DFT results

Formula & Space group & System & Method & Remark & Result & expt. \\
\hline
MnGeP₂ (manganese germanium diphosphide) & I4̄2d, tetragonal & on the r2SCAN structure & HSE06 & - & calculated minimum direct band gap 2.34 eV & - \\
Cs₂CuCl₄ (cesium tetrachlorocuprate) & Pnma, orthorhombic & - & LAK & - & site-resolved spin magnetic moment of Cu 0.64 μB & - \\
rock-salt rubidium chloride & - & - & r2SCANh & - & E_form -2.2 eV per atom & formation enthalpy -430.5 kJ/mol (298 K) \\
Eu & Im-3m & - & BLYP & - & site-resolved spin magnetic moment of Eu 7.04 μB & Eu (bcc, Im-3m): ordered moment 5.9 μB (for Eu, neutron diffraction) \\
Pb₄Ga₄GeS₁₂ & P4̄2₁c, tetragonal & on the r2SCAN structure & HSE06 & - & calculated Eg 3.1 eV & band gap 2.35 eV (tetragonal, approximate) \\
FeGe(OH)₆ & P1, triclinic & - & PBEsol, at 300 K with vibrations, on the crystal relaxed again in that & - & cell volume per atom 7 Å^3/atom & - \\
Pd(IO₃)₂ (palladium iodate) & Pbca, orthorhombic & - & r2SCAN+rVV10, corrected for spin-orbit coupling & - & E_form -0.3 eV per atom & - \\
diamond-cubic germanium & - & on the r2SCAN structure & r2SCAN with independent particles and HSE06's gap & - & high-frequency dielectric constant 15.3 & electronic permittivity 16.4 (single crystal, low-frequency limit of interband (electronic) response) \\
scandium aluminate perovskite & Pnma, orthorhombic & - & r2SCAN+D3 & - & unit-cell edge length a 5.211 Å; b 7.180 Å; c-axis lattice parameter 4.913 Å & a = 5.232, b = 7.204, c = 4.937 Å (diffraction, on the paper's own axes) \\
antifluorite lithium sulfide & Fm3̄m, cubic & - & PBE0 & - & calculated Eg 5.0 eV & - \\
ferroelectric lithium niobate & - & - & r2SCAN+D3 & of the electrons alone, at long wavelengths & index of refraction (n) 2.22; linear birefringence 0.0525 & refractive index 2.2 (average index), size of the birefringence 0.0919 (single crystal, at 600 nm) \\
BeAlSiO₄(OH) & P2₁/c, monoclinic & - & HSE06 & - & unit-cell edge length a 4.631 Å; b 14.339 Å; c-axis lattice parameter 4.777 Å; lattice angle β 100.28 ° & c = 4.633 Å (euclase, monoclinic, single crystal, 300 K, P21/a setting, single-crystal XRD, on the paper's own axes) \\
SrGa₂S₄ (strontium thiogallate) & Fddd, orthorhombic & - & r2SCAN & - & cell volume per atom 24 Å^3/atom & - \\
Tl₂TeI₆ & P2₁/c, monoclinic & - & revPBE+D3 & D3 may have made this false & E_form -0.4 eV per atom & - \\
Bi₄Ge₃O₁₂ (bismuth germanate) & I4̄3d, cubic & - & PBEsol & - & calculated minimum direct band gap 3.60 eV & band gap 4.1 eV (eulytite, 298 K, approximate) \\
γ-copper(I) iodide & - & - & rev-vdW-DF2 & - & long-wavelength transverse optical (TO) phonon frequency 130 cm^-1 & zone-centre TO phonon 16.6 meV, or 134 cm⁻¹ (zincblende, 4 K) \\
gamma-cesium lead iodide & Pnma, orthorhombic & - & PBEsol & - & unit-cell edge length a 8.962 Å; b 12.372 Å; c-axis lattice parameter 8.364 Å & a = 10.45, b = 4.796, c = 17.76 Å (single crystal, 295 K, single-crystal X-ray diffraction, on the paper's own axes) \\
LaTe₃ (lanthanum tritelluride) & Cmcm, orthorhombic & - & r2SCAN+D4 & - & E_form -1.3 eV per atom & - \\
kagome Fe₃Sn₂ & - & - & r2SCAN0 & - & site-resolved spin magnetic moment of Fe 3.13 μB & ordered moment 2.1 μB (single crystal, for Fe, 5 K, saturation magnetization per Fe) \\
γ-silver iodide & - & - & revPBE & - & cell volume per atom 38 Å^3/atom & volume 34.31 Å³/atom (diffraction) \\
FeI2 & P-3m1 & - & BLYP & it relaxed far from the starting structure & site-resolved spin magnetic moment of Fe 3.46 μB & ordered moment 3.7 μB (CdI2 type, for Fe) \\
Pb₅S₂I₆ & C2/m, monoclinic & - & r2SCAN-L & - & cell volume per atom 38 Å^3/atom & volume 35.26 Å³/atom (diffraction) \\
Mn₃B₄ & Immm, orthorhombic & - & AM05 & - & cell volume per atom 8 Å^3/atom & volume 8.24 Å³/atom (diffraction) \\
Cs₂SnP₂Se₆ & P2₁/c, monoclinic & - & revPBE+D3 & - & cell volume per atom 33 Å^3/atom & volume 32.97 Å³/atom (293 K, diffraction) \\
alpha-iron tetraphosphide & P2₁/c, monoclinic & - & vdW-DF-cx & - & E_form -0.5 eV per atom & - \\
P-phase NaNbO3 & Pbcm & on the r2SCAN structure & PBE0 & - & calculated Eg 4.6 eV & band gap 3.45 eV (orthorhombic perovskite) \\
D024 HfPd₃ & - & - & vdW-DF2 & - & unit-cell edge length a 5.819 Å; c-axis lattice parameter 9.561 Å & a = 5.593, c = 9.193 Å (D0_24) \\
CsCl-type cesium iodide & Pm3̄m, cubic & - & HSE06 & - & E_form -1.7 eV per atom & formation enthalpy -337 kJ/mol (298 K) \\
tetragonal spinel lithium zinc niobate & P4₃22, tetragonal & - & r2SCANh & - & ε(0) 16 & static permittivity 15.6 (powder, microwave dielectric measurement) \\
rock-salt EuS & Fm-3m & - & PBE+D3 & - & calculated Eg 0.0 eV & optical gap 1.65 eV \\
Heusler Ni₂MnSn & Fm3̄m, cubic & - & PBE & - & cell volume per atom 14 Å^3/atom & volume 13.91 Å³/atom (diffraction) \\
orthorhombic Ruddlesden–Popper La4310 & Cmce, orthorhombic & - & vdW-DF3-opt2 & in its own antiferromagnetic order & total magnetic moment per atom 0.0 μ_B/atom & - \\